* FeGa (space group Pm$\bar{3}$m, cubic): DFT-PBEsol mean atomic volume 11.6 Å3/atom; vs lab value: FeGa (R-3m): volume 13.33 Å³/atom (diffraction)
* B1 KF, P = 4 GPa: DFT-PBE mean atomic volume 17.9 Å3/atom; vs lab value: KF (Fm-3m) at ambient pressure: volume 19.11 Å³/atom (diffraction)
* ZrSiC2 (space group Cm), -2% uniaxial strain along [001]: DFT-PBE mean atomic volume 12.1 Å3/atom
* K2Sr3La2O7 (space group Immm): DFT-PBEsol mean atomic volume 18.1 Å3/atom
* TiNb3CN3 (space group P4/mmm): DFT-r2SCAN mean atomic volume 10.6 Å3/atom
* Bi2Sb2SeTe5 (space group Cm): DFT (LDA) mean atomic volume 31.3 Å3/atom
* SrAl$_{2}$SnO$_{6}$ (space group I$\bar{4}$2m, tetragonal), P = 6 GPa: rigid-ion Morse (force field) mean atomic volume 10.1 Å3/atom
* LiCd$_{3}$ (space group Pm$\bar{3}$m, cubic): DFT-PBE mean atomic volume 20.1 Å3/atom